Computed values

crystal, symmetry, case, theory, remark, result, expt.
the reaction Ti(cyclo[CCHCHCHCH])(N(CH3)2)3* → Ti(N(CH3)2)3* + cyclo[CCHCHCHCH]* on Si-terminated C49-TiSi2(021) (axes a < c < b), -, -, harmonic transition-state theory on rev-vdW-DF2, this method missed its lab check on barriers, "log10(k_f/s⁻¹) at 200 °C 5.5; log10(k_f/s⁻¹) at 300 °C 6.9; log10(k_f/s⁻¹) at 400 °C 7.9; log10(k_rev/s⁻¹) at 300 °C, per site at unit coverages 1.4", -
"HCl-treated amorphous Al₂O₃ (bare before treatment, 7.2 HCl/nm² adsorbed)", -, "reaction HCl(g) → HCl(surface, split or whole), A = 1.11 nm² per surface cell", RPA@PBEsol//r2SCAN+rVV10, "not checked against measurements; a rebuilt layer, which a real surface needn't reach; one patch of a glass that a learned potential made", average reaction energy from zero to this coverage -1.13 eV, -
amorphous InZnO_x (In/Zn = 1/1), -, "O atom (neighbours Zn at 1.85 Å (which has 3 O), In at 2.09 Å (5 O), Zn at 2.10 Å (4 O), Zn at 2.22 Å (4 O); 2.76 Å from the defect) at an O vacancy (charge 0; the missing O was bonded to 2 In and 3 Zn; nearest metals Zn at 1.7 Å, In at 2.0 Å, Zn at 2.2 Å, Zn at 2.6 Å and In at 2.6 Å)", r2SCAN with a full core hole, such values missed their lab check; a learned potential made the glass, "ΔE_onset (O K-edge XAS, relative to the same atom without the defect) 0.02 eV; O K-edge XAS spectral centroid relative to that of the same atom in the absence of the defect -0.12 eV", -
bare Cu(111), -, "surface Cu atom (bonded to H and 9 Cu, and to Si of the adsorbate; level with the adsorbate-free surface's top heavy atom; one of 2 alike) beside intact adsorbed Si2H6, coverage 1.14 per nm²", PBEsol ΔSCF on r2SCAN+rVV10 geometries, "its lab check passed, but had no case like this; partly dissociated, with a bond stretched by over 18%; at best metastable, as a reacted form is lower", "E_B(Cu 2p3/2) (E_F = 0, calibrated to one experimental line) 933.25 eV; copper 2p3/2 core-electron binding energy shift (ΔCEBE) from the same level in the substrate 0.43 eV", -
gas-phase dissociation SnH3(NEt2) → SnH2(NEt2) + H, -, -, B2GP-PLYP-D3(BJ)//ωB97X-D3(BJ), not checked against measurements, ΔE_diss(0 K) 2.92 eV, -
CH₃C* on Ir(211), -, -, RPBE//rev-vdW-DF2, the same calculation in rev-vdW-DF2 missed its lab check, ΔE_form (ref. CH₄(g) and H₂(g)) 1.37 eV, -
cyclo[CH(SiI₂)CHCHCHCH]* → cyclo[CH(SiI)CHCHCHCH]* + I* on Ni/Si-terminated NiSi(111), -, -, harmonic transition-state theory on rev-vdW-DF2, this method missed its lab check on barriers, "log10(k_f/s⁻¹) at 200 °C 12.3; log10(k_f/s⁻¹) at 300 °C 12.6; log10(k_f/s⁻¹) at 400 °C 12.8; log10(k_rev/s⁻¹) at 300 °C, per site at unit coverages 9.3", -
the aqueous cleavage of the Si-O bond of Si(OH)F2-OSiH3 (a cluster model of SiO2) by HF with H3PO4, -, "3 further explicit waters, etchant at 1 mol/L, its parts already together, associative path", PBE0-D3(BJ)/SMD//B3LYP-D4, this method missed its lab check, "overall free-energy barrier ΔG‡ (25 °C, largest climb from the reactants or any earlier minimum) 43.7 kJ/mol; lg(k/s⁻¹) per bond from Eyring theory at 25 °C and c(preassociated etchant) = 1 mol/L 5.1", -
Al vacancy on the Al-terminated (001) surface of P21/m AuAl, -, "ideal surface cut, minimum-energy termination, setting with β = 92°", RPBE, not checked against measurements; its lowest form is 2 × Al vacancy plus Al on Au's site plus Au on Al's site plus Al adatom; a lower form of the defect may exist; may depend on the cell's size; may not be converged with the cell's size; this ideal face wouldn't be stable in equilibrium, ΔE_f^eff vs. stoichiometric bulk at 300 °C -0.43 eV, -
amorphous GaZnO_x (Ga/Zn = 1/5), -, "O atom (bonded to 1 Ga and 3 Zn; 3.76 Å from the defect) at interstitial H (charge -1; as a hydroxyl; nearest metals Zn at 2.5 Å, Zn at 2.5 Å, Zn at 2.6 Å, Zn at 2.6 Å and Zn at 3.1 Å)", r²SCAN, "such values missed their lab check; a learned potential made the glass; metals trap two of the electrons, and in HSE06 such forms are almost never as stable as charge +1; includes a lasting rearrangement of the glass", C_Q (e²qQ/h) of ¹⁷O 1.69 MHz; quadrupole asymmetry parameter η 0.53, -
N₂ adsorbed on the N termination of epsilon-TaN(101̄1), -, -, rev-vdW-DF2, -, ΔE_ZPE upon adsorption 0.05 eV; Bader charge on the adsorbate (net) -1.69 e; ΔΦ upon adsorption (1 adsorbate per 1.12 nm²) 0.26 eV; highest harmonic vibrational frequency of the adsorbate 1011 cm-1, -
amorphous InGaZnO_x (In/Ga/Zn molar ratio 4/2/3), -, "O atom (bonded to 1 In, 2 Ga and 1 Zn at 1.93 to 2.22 Å), defect-free, melt-quenched sample 1", r2SCAN with semicore states, such values missed their lab check; a learned potential made the glass, C_Q (e²qQ/h) of ¹⁷O -2.30 MHz, -
antiparallel bilayer of ZrS2 on GaSe midway between AbbA BaC and AbbA CbA stacking, -, "anion positions in capital letters, lowest plane first, strained to remove the lattice mismatch", HSE06-D3(BJ) on r2SCAN+rVV10 geometries, "not checked against measurements; sensitive to the layer spacing, which this method didn't relax", energy difference from the AbbA BaC stacking order 10.60 meV per unit cell, -
cubic GaAs, -, "O–Cu complex (O_As–Cu_Ga), lowest-energy structure taken separately for each charge", HSE06, -, "lowest eigenvalue of the elastic dipole tensor in charge state -1, with the Fermi level at the VBM (positive for lattice expansion) -11.5 eV; median eigenvalue of P_ij for q = -1 and E_F = E_v (positive = lattice expansion) -11.5 eV; largest elastic dipole eigenvalue at charge -1, Fermi energy at the valence-band maximum (positive if the lattice expands) -4.0 eV", -
non-crystalline SiO₂ of normal mass density from a bond-switching simulation, -, "one NH3 molecule, at rest in the deepest energy well of a single cell, centered 2.28 Å from the closest atom of the undisturbed matrix, with a closest contact of 2.01 Å between N and Si", r2SCAN+rVV10, the glass is a bond-switching model, 7th largest harmonic wavenumber of the guest species with the host immobilized 770 cm-1; 8th largest harmonic wavenumber of the guest species with the host immobilized 760 cm-1; 9th largest harmonic wavenumber of the guest species with the host immobilized 380 cm-1; 10th largest harmonic wavenumber of the guest species with the host immobilized 250 cm-1; 11th largest harmonic wavenumber of the guest species with the host immobilized 230 cm-1; 12th largest harmonic wavenumber of the guest species with the host immobilized 200 cm-1, -
bare Si(100) p(2×2) surface with tilted dimers, -, "Cl atom (bonded to Ta, and to Si of the surface; one of 2 alike) of intact adsorbed TaCl5, adsorbate coverage of 0.85 per nm²", r2SCAN+rVV10, "partly dissociated, with a bond stretched by over 18%; at best metastable, as a reacted form is lower", interatomic distance between bonded Cl and Ta atoms 2.68 angstrom; interatomic distance of the Cl-Si bond (adsorbate to substrate) 2.29 angstrom; vertical position with respect to the top non-H surface atom prior to adsorption 1.6 angstrom, -
electron-induced loss of a singly charged iodine cation from gas-phase PdI₂ leaving neutral PdI and 2 free electrons, -, -, r2SCAN-D4//ωB97X-D3(BJ), "not checked against measurements; includes a large, rough spin-orbit shift", thermodynamic energy threshold E_thr at 0 K 12.24 eV, -
wurtzite AlN doped with 33.3% Sc on the cation sites, -, "film orientation (0001), biaxial strain +2%, one Al₃₂Sc₁₆N₄₈ SQS, switching path: uniform, via layered hexagonal", PBEsol, the same calculation in r2SCAN+rVV10 missed its lab check; real films switch at far lower fields, "ideal coercive field from the steepest point of the switching energy profile, forward 10.0 MV/cm; intrinsic switching field from the maximum slope of the energy path, backward 9.9 MV/cm", -
gas-phase reaction CoCl2(tmeda) + H2 → CoHCl(tmeda) + HCl, -, tmeda: tetramethylethylenediamine, ωB97M-V, not checked against measurements; the saddle lies below the separated products; oxidative addition wasn't searched, "enthalpy of activation, ΔH‡, at T = 298 K for a single step, with separated reactants as the zero of enthalpy 123.7 kJ/mol; ΔG^‡ at 298 K, 1 bar for one step, referenced to isolated reactants 158 kJ/mol; ΔG^‡ at 500 K, 1 bar for one step, referenced to isolated reactants 182 kJ/mol; ΔG^‡ at 700 K, 1 bar for one step, referenced to isolated reactants 207 kJ/mol; activation entropy ΔS‡ at 298 K and 1 bar, elementary step, referenced to the isolated reactants -115 J/(mol K)", -
the first transition state in the aqueous cleavage of the Si-Si bond of Si(SiH3)(OH)F-SiH3 (a cluster model of silicon) by HF, -, "3 further explicit waters, etchant at 1 mol/L, associative path; at this point: Si-F forms and 2 H transfers", ωB97M-V/SMD//B3LYP-D4, -, Wiberg bond index of the Si–Si bond to the leaving group 0.93; IAO partial charge of the central Si 1.13 e; IAO partial charge of the leaving silicon atom 0.33 e; Si-F Wiberg bond order (forming bond) 0.17, -
fluorite-type NbH2, Fm-3m, -, RPBE, -, cell parameter a 4.581 angstrom, "a = 4.53 Å (300 K, experimental value quoted in a review table)"
a-TiO₂ (4.1 OH/nm²), -, "reaction Ru(tmm)(CO)3 → Ru(tmm)(CO)2* + CO (Ru(tmm)(CO)3 = tricarbonyl(trimethylenemethane)ruthenium) at a full inhibitor layer of acetic acid (bound by AcOH + OH* → C2H3O2* + H2O; 4.1 per nm²), slab cell with a surface area of 1.46 nm²", optB88-vdW//r2SCAN+rVV10, not checked against measurements; an unconfirmed saddle; one patch of a glass that a learned potential made, "apparent activation energy relative to the separated reactants 0.90 eV; energy barrier with respect to the adsorbed state 1.88 eV; increase in TS energy caused by the inhibitor, relative to the uninhibited surface, each at its best site 0.18 eV", -
"lanthanum-doped Hf₀.₅Zr₀.₅O₂ in the polar Pca2_1 phase, La on 6.25% of cation sites with compensating V_O on 1.56% of O sites", -, "film orientation (001), -1% biaxial strain, single quasi-random Hf₁₅Zr₁₅La₂O₆₃ supercell, lowest unconstrained path located for switching 32 formula units", LDA, not checked against measurements, "energy barrier to polarisation reversal, ΔE_b 34.7 meV per formula unit", -
gaseous RuF2(OH)⁻, -, "quintet, anion of: difluoro(hydroxo)ruthenium", r2SCAN-D4//ωB97X-D3(BJ), "the singlet is spin-contaminated, so the true gap may differ much; a ground state's spin is unsure", electronic energy of the singlet state with respect to the quintet state 0.56 eV, -
gaseous BH3(OH2), -, name: aquatrihydridoboron, CCSD(T)//ωB97X-D3(BJ), not checked against measurements; the ion is at best metastable; a dipole-bound anion wouldn't show in this basis, EA_ad (anion is a loosely bound fragment complex) 0.01 eV, -
GaN, P63mc, "B on Ga's site at the prismatic stacking fault on (11-20), with a shift of 1/2[1-101], charge 0", PBEsol on r2SCAN geometries, not checked against measurements, "segregation energy at the site closest to the fault plane (negative = bound) -0.048 eV; ΔE_seg (most favorable site near the fault, negative = segregation favored) -0.271 eV", -
bare Co(0001), -, "ordered monolayer of the thiol C4H10S (R-SH → RS* + ½ H2, R = butyl), 3.81 molecules per nm², 1 per cell", rev-vdW-DF2, -, "number of gauche dihedrals in the tail chains 0 per cell; average number of bonds formed with the substrate 3 per molecule; avg. bond length, adsorbate S to substrate Co 2.22 angstrom", -
two-atom system of uncharged Sn and Ta in free space, -, "lowest electronic state found, relative to the separated-atom limit", scalar-relativistic Hartree-Fock, "not checked against measurements; lacks spin-orbit coupling, which matters here", interaction energy at a separation of 1.1 Å 185.2 eV; interaction energy at a separation of 1.2 Å 123.0 eV; interaction energy at a separation of 1.3 Å 82.30 eV; interaction energy at a separation of 1.4 Å 55.44 eV; interaction energy at a separation of 1.5 Å 37.61 eV; interaction energy at a separation of 1.6 Å 25.73 eV, -
amorphous GaZnO_x (Ga/Zn = 2/1), -, "O atom (neighbours Ga at 1.79 Å (which has 4 O), Zn at 1.93 Å (4 O), Zn at 1.98 Å (5 O); 2.39 Å from the defect) at interstitial H (charge 0; as H on metal; nearest metals Zn at 1.7 Å, Ga at 1.9 Å, Ga at 2.6 Å, Zn at 2.8 Å and Ga at 3.4 Å)", HSE06 on r2SCAN geometries, a learned potential made the glass; the structure isn't a minimum in HSE06; this form is never the stable one in HSE06, atomic s spin population ρ_s in the PAW sphere 0.005 electrons; p-projected spin density integrated over the atomic PAW sphere 0.065 electrons, -
"aqueous conversion of [Ag(C6H5N3)(H2O)3]⁺ (roughly tetrahedral, singlet, ligand bound by 1 ring N, protonated at ring N) to [Ag(C6H5N3)(H2O)2]⁺ (T-shaped, singlet, ligand bound by 1 ring N, protonated at ring N)", -, "balanced by liquid water; ligand, in any protonation state: benzotriazole", PBE0-D3(BJ)/SMD//B3LYP-D4 with no outer waters, not checked against measurements; a structure keeps a stray imaginary mode, ΔG⦵ at 25 °C -23.3 kJ/mol, -
the aqueous oxidation of the Si-Si bond of Si(OH)3-SiH3 (a cluster model of silicon) by H2O2, -, "4 further explicit waters, etchant at 1 mol/L, multistep oxidation", ωB97M-V/SMD//B3LYP-D4, this method missed its lab check, ΔE‡_elec(gas) contribution to ΔG‡ (25 °C) 21.4 kJ/mol; continuum solvation component of the Gibbs free energy barrier at 25 °C 13.8 kJ/mol; zero-point energy contribution to the Gibbs free energy of activation at 25 °C 4.3 kJ/mol; thermal enthalpy component of the free energy barrier at 25 °C -3.7 kJ/mol; −TΔS contribution to ΔG‡ at 25 °C 60.1 kJ/mol, -
the gas-phase dissociative ionization e⁻ + RhCp(CO)(N2) → RhCp(N2)⁺ + CO + 2 e⁻, -, -, PBE0-D3(BJ)//ωB97X-D3(BJ), not checked against measurements, thermodynamic energy threshold E_thr at 0 K 8.79 eV, -